At the WC level, the magnesium niobium oxide Mg2Nb3O8 (C2/m, #12) (remark: doubtful: a missing or small moment may come from starting with too little spin, or none) shows a DOS near EF (about ±0.4 eV) of 0.293 states/eV per atom.
According to AK13, MgHg3SeTe3 (P3m1, #156) (remark: doubtful: the gap is so narrow that the bands may be inverted) has a direction-averaged hole mass mh (harmonic mean) of 0.134 m_0.
At the AM05 level, PdAg3Au3In5 (P3m1) (remark: doubtful: it includes the strain energy of another functional's geometry) shows a formation energy from the elements of -0.07 eV per atom.
According to GGA-PBEsol, L12 Fe3Ga (-0.75% uniaxial deformation along [111]) has a lattice parameter along the a axis of 3.593 angstrom, a ρ of 8.493 g/cc, a mean NN distance of 2.533 angstrom, a minimum distance from Ga to its nearest neighbors of 2.533 angstrom, a longest Ga bond length in the first coordination shell of 2.549 angstrom and an average transverse strain of 0.163 %. In the lab, unstrained Fe3Ga (Pm-3m) shows a = 3.701 Å (diffraction).
At the GGA-PBEsol level, VSn2 intermetallic (P6222, #180) shows a formation energy from the elements of 0.05 eV per atom.
According to PBEsol+SOC, rock-salt VN (Fm-3m) has a DOS near EF (about ±0.2 eV) of 0.821 states/eV per atom and an average band velocity magnitude at EF of 4.487 10⁵ m/s.
According to r²SCAN, AgGeBi2Te4 (P2/m) (at 2 GPa) has a DOS near EF (about ±0.2 eV) of 0.554 states/eV per atom.
According to PET-MAD-S 1.6 (machine-learned potential), TiPt2Se5Te (Cm) (remark: doubtful: it includes the strain energy of another functional's geometry) has a formation energy from the elements of -0.65 eV per atom.
According to WC, the sodium zinc arsenide NaZn4As3 (R-3m, #166) (+1.6% uniaxial deformation along [11-20]) has a DOS near EF (about ±0.2 eV) of 0.026 states/eV per atom.
At the HSE level, RbAg2TlSe2 (C2/m) shows a formation energy from the elements of -0.55 eV per atom.
At the GGA-PBEsol level, Fr2TeCl6 (Fm-3m, #225) (+2.4% equibiaxial strain in (110), other strain components zero) (remark: doubtful) shows an electron effective mass of 0.71 m_0.
According to r²SCAN, GaIn3N2Sb2 (Pm) has a minimum distance from Ga to its nearest neighbors of 1.960 angstrom and a longest Ga bond length in the first coordination shell of 1.961 angstrom.
At the HSE level, Pd2Pt2Cu intermetallic (Cmcm, #63) shows a formation energy from the elements of -0.09 eV per atom.
According to TASK, IrCoZn2 intermetallic (P4/mmm, #123) has a magnetic moment of 0.38 Bohr magnetons per atom.
According to MACE-MPA-0 (machine-learned potential), Ru3CuCo3 (R3m) has a lowest zone-center optical phonon frequency (negative if imaginary) of 56.10 1/cm.
According to GGA-PBEsol, orthorhombic MgSiN2 (Pna21, #33) (+0.8% uniaxial deformation along [001]) has an average volume per atom of 10.7 Å^3/atom.
At the r²SCAN level, Mn3Ga2Si (Cmmm) shows a calculated electronic band gap of 0.00 eV.
At the DFT-LDA level, Ir3CuAl4 intermetallic (P2/m, #10) shows a DOS near EF (about ±0.2 eV) of 0.349 states/eV per atom.
At the GGA-PBEsol level, Ti5Pt3 intermetallic (P-4m2, #115) shows an average volume per atom of 15.2 Å^3/atom.
According to PET-OMat-S (machine-learned potential), Mn3Au5 intermetallic (P4/mmm, #123) (remark: without LO-TO splitting) has a highest-frequency Γ mode without LO–TO splitting of 184 1/cm.
According to r²SCAN, AgBC4N4 (P-43m, #215) has an incompressibility of 37 GPa.
At the r²SCAN level, Cu2AgIn4 intermetallic (R-3m, #166) shows an average volume per atom of 20.7 Å^3/atom.
According to GGA-PBEsol, ZrTaMo6 (Amm2) (remark: doubtful) has a DOS near EF (about ±0.2 eV) of 0.503 states/eV per atom.
At the r²SCAN level, VZrCN (R3m, #160) (uniaxial strain ∥ [0001]: +1%, transverse dimensions constant) shows a mean NN distance of 2.169 angstrom, a minimum distance from V to its nearest neighbors of 2.109 angstrom and a longest V bond length in the first coordination shell of 2.184 angstrom.